DFT results

Formula & Space group & Case & experimental value & Functional & Remark & Result \\
\hline
BiSbTe3 & C2/m & freestanding sheet, layer count 2 & - & PBE+D3 & - & calculated E_gap 0.48 eV \\
CSi3 & Pm & neutral point defect O_{i}, 24-atom supercell & - & LDA & - & density of states within about 0.4 eV of the Fermi energy 0.160 states/eV per atom \\
Mg4ZnO5 & C2/m & (100) surface plane, t_film = 8.6 Å & - & PBEsol & - & mean distance to the closest neighbouring atom 1.964 Å; separation of the film's two opposite outermost atomic planes 7.702 Å; separation of the closest pair of atoms 1.872 Å \\
cubic perovskite potassium tantalum oxide & - & - & volume = 12.69 Å³/atom (298 K, diffraction) & SevenNet-l3i5 (machine-learned potential) & - & volume per atom 13.1 Å^3/atom \\
aluminium arsenide & - & - & - & PBE & - & maximum zone-centre vibrational frequency of the computational cell 376.6 cm⁻¹ \\
Sc & Fm-3m & - & Sc (P63/mmc): shear modulus = 29.1 GPa (CRC handbook value); Sc (α, P63/mmc): Young's modulus = 74.4 GPa (300 K) & LDA & - & density of states within about 0.4 eV of the Fermi energy 1.679 states/eV per atom; isotropic shear modulus μ (Hill approximation) 27.18 GPa; Hill Young's modulus E_H 70.68 GPa; C11 80.32 GPa; C12 48.23 GPa; C44 38.69 GPa \\
InAlS3 & R3c & - & - & PBE+D3 & - & calculated E_gap 1.67 eV \\
HfZrN2 & P-6m2 & - & - & revPBE & doubtful: it includes the strain energy of another functional's geometry & ΔE_f -1.71 eV per atom \\
indium(II) telluride & I4/mcm & (101) surface plane, t_film = 10.8 Å & - & PBEsol & - & surface formation energy 0.42 J/m² \\
In3Ga2P2As3 & R3m & (11-20) surface plane, t_film = 4.1 Å & - & r2SCAN & - & calculated smallest valence-to-conduction band gap at the same k-point 2.180 eV \\
SnGeSSe3 & - & freestanding sheet & - & WC & - & calculated widest DOS gap near the Fermi level E_F 0.344 eV; calculated HOMO-LUMO energy gap ΔE_HL 0.344 eV \\
C15 HfMo2 & - & neutral point defect Mo_{Hf}, 24-atom supercell & - & PBEsol & - & density of states within about 0.4 eV of the Fermi energy 0.638 states/eV per atom \\
SrAu2Se4 & I41/a & neutral point defect Se_{Au}, 28-atom supercell & - & LDA & - & mean outward relaxation of the nearest neighbours around the defect 0.098 Å; maximum change in position of a host atom 0.118 Å \\
ScGaAl2N4 & Pm & point defect Mg_{Sc}, +3% biaxial strain in the (010) plane ({11-20} of the parent hexagonal lattice), 1 in 4 substituted & - & HSE06 & - & calculated widest DOS gap near the Fermi level E_F 2.999 eV; calculated HOMO-LUMO energy gap ΔE_HL 0.889 eV; total magnetization of the cell 1 Bohr magnetons; largest atomic spin magnetic moment 0.335 Bohr magnetons \\
Nb2RuWO8 & P-1 & - & - & LDA & - & density of states within about 0.4 eV of the Fermi energy 0.725 states/eV per atom \\
tantalum(V) oxide & Cmmm & (110) surface plane, t_film = 11.0 Å & - & PBEsol & - & surface formation energy 0.70 J/m² \\